First-principles data

| Crystal | Space group | System | Theory | Remark | Result | observed |
|---|---|---|---|---|---|---|
| spinel MgGa2O4 | Fd-3m | (100) surface | r²SCAN | - | γ$_{surf}$ 1.29 J/m2 | - |
| MgFe$_{2}$O$_{4}$ | Fd$\bar{3}$m, #227 | - | r²SCAN | - | magnetic moment per atom 0.00 μB/atom | saturation moment per atom 0.157 μB (spinel) |
| Bi$_{6}$SbO$_{12}$ | R$\bar{3}$, #148 | - | r²SCAN | - | volume 15.3 Å³ per atom | - |
| cubic perovskite SrGeO$_{3}$ | - | - | HSEsol | - | magnetic moment per atom 0.00 μB/atom | - |
| MgSeO$_{3}$ | Pnma, #62 | - | a hybrid's calculation of manganese's light (HSE06 ΔSCF on r2SCAN+U's structure, scaled to measurement) | - | Mn²⁺ emission energy 1.779 eV | - |
| Ca3Ni4V(SO4)8 | C2/m | (42-3) surface | r2SCAN+U | - | ionization energy 5.75 eV | - |
| zinc-blende InSb | F-43m | - | HSE | - | calculated smallest direct band-gap energy E$_{g}$,dir 0.37 eV | band gap 0.17 eV (zincblende, 300 K) |
| TaMnPt$_{2}$ | I4/mmm, #139 | - | r²SCAN | - | heat of formation -0.69 eV atom⁻¹ | - |
| CdBe$_{4}$Te$_{5}$ | I$\bar{4}$m2, #119 | - | r2SCAN+rVV10 | - | mass per unit volume 5.31 g/cc; ΔE vs. competing phases 34 meV atom⁻¹; cohesive energy E$_{c}$ 3.38 eV atom⁻¹ | - |
| CsUF$_{6}$ | R$\bar{3}$, #148 | - | r2SCAN+rVV10 | - | volume 18.2 Å³ per atom | volume 19.58 Å³/atom (diffraction) |
| half-Heusler LiZnP | - | - | r²SCAN | - | mass per unit volume 3.69 g/cc; ΔE vs. competing phases -132 meV atom⁻¹; cohesive energy E$_{c}$ 2.80 eV atom⁻¹ | - |
| Sb$_{2}$TeSe$_{2}$ | R3m, #160 | - | r2SCAN+D4 | - | heat of formation -0.23 eV atom⁻¹ | - |
| ZnGa$_{2}$SnAs$_{4}$ | I$\bar{4}$2m, #121 | - | r2SCAN+rVV10 | - | mass per unit volume 5.46 g/cc; ΔE vs. competing phases 6 meV atom⁻¹; cohesive energy E$_{c}$ 3.27 eV atom⁻¹ | - |
| MgZnO2 | P3m1 | Cu on Mg's site | r2SCAN, against HSE06's band edges | - | donor ionisation energy (E$_{C}$ − E$_{D}$) 2.55 eV; acceptor level position above E$_{v}$ 3.00 eV; deepest defect level measured from the nearest band edge 0.99 eV | - |
| Y$_{5}$Ta$_{2}$O$_{12}$ | C2/m, #12 | - | r²SCAN | - | shear elastic modulus 74 GPa; Young's modulus of elasticity 192 GPa | - |
| Tl2Ti2O7 | Fd-3m | (331) surface | r²SCAN | perhaps lowered by a distortion | γ$_{surf}$ 0.86 J/m2 | - |
| Ag$_{2}$HgSnSe$_{4}$ | I$\bar{4}$2m, #121 | - | r2SCAN+rVV10 | - | mass per unit volume 6.38 g/cc; ΔE vs. competing phases 16 meV atom⁻¹; cohesive energy E$_{c}$ 2.93 eV atom⁻¹ | Ag2HgSnSe4 (orthorhombic, Pmn21): density 6.523 g/cm³ (calculated from X-ray data) |
| ordered Hg$_{0.75}$Zn$_{0.25}$S | P$\bar{4}$3m, #215 | - | r²SCAN | - | magnetic moment per atom 0.00 μB/atom | - |
| Tl16Hg7RuTe16 | P1 | - | HSE | - | calculated VBM–CBM gap 0.61 eV | - |
| ordered PbZr$_{0.625}$Ti$_{0.375}$O$_{3}$ | Pm, #6 | arsenic replacing titanium | r2SCAN, against HSE06's band edges | - | donor ionisation energy (E$_{C}$ − E$_{D}$) 1.62 eV; acceptor level position above E$_{v}$ 2.01 eV; deepest defect level measured from the nearest band edge 1.62 eV; defect luminescence band maximum 0.75 eV; classical carrier capture barrier ΔE$_{b}$ 0.12 eV | - |
| Pb$_{7}$CdTi$_{8}$O$_{24}$ | Pm$\bar{3}$m, #221 | - | HSE | - | magnetic moment per atom 0.00 μB/atom | - |
| YFe4Ge2 | Pnnm | - | r²SCAN | - | maximum magnetic moment on an individual atom 2.71 μB; μ_0M_s 1.08 T; magnitude of the spin polarisation P at the Fermi energy 13 %; ferromagnetic stabilization energy relative to the lowest competing magnetic order 17 meV per magnetic atom | ordered moment 0.63 μB (polycrystal, for Fe, 1.5 K, neutron powder diffraction) |
| Sc5Ge2Sb2 | Cmce | - | r2SCAN+rVV10 | - | mean surface energy of the equilibrium morphology 1.20 J/m2; relative area of the most exposed facet family in the Wulff construction 31 %; ECS flatness 1.32; elongation of the equilibrium crystal habit 1.02; sphericity of the Wulff shape 0.93; formation energy at a particle size of 5 nm -0.836 eV atom⁻¹ | - |
| Hf$_{4}$TaOs$_{5}$ | P4/mmm, #123 | - | r²SCAN | - | mass per unit volume 18.24 g/cc; ΔE vs. competing phases 22 meV atom⁻¹; cohesive energy E$_{c}$ 8.08 eV atom⁻¹; total DOS at the Fermi energy 0.28 per eV per atom | - |
| Na$_{3}$ZnF$_{6}$ | P2$_{1}$/c, #14 | - | r2SCAN+rVV10 | the magnetic order is undecided | magnetic moment per atom 0.10 μB/atom | - |
| Mg$_{2}$Pd$_{5}$Sn | Pbam, #55 | - | r²SCAN | - | mass per unit volume 9.19 g/cc; ΔE vs. competing phases -61 meV atom⁻¹; cohesive energy E$_{c}$ 4.07 eV atom⁻¹; total DOS at the Fermi energy 0.20 per eV per atom | - |
| Ti5VC3 | C2/m | - | r²SCAN | - | volume 12.8 Å³ per atom | - |
| BaGa2As2 | P21/c | - | r²SCAN | - | volume 26.0 Å³ per atom | volume 25.62 Å³/atom (200 K, diffraction) |
| Ga2GeTe | I-42d | - | r2SCAN+rVV10 | - | volume 26.1 Å³ per atom | - |
| Mg$_{16}$Zr$_{32}$BN$_{15}$ | R$\bar{3}$m, #166 | no spin | r²SCAN | - | heat of formation -0.94 eV atom⁻¹ | - |
| CeIrZn$_{2}$(131) surface | Cmcm, #63 | - | r²SCAN | - | electron work function 3.35 eV | - |
| Mo32TeS63 | P3m1 | - | r2SCAN+rVV10 | - | calculated VBM–CBM gap 1.01 eV | - |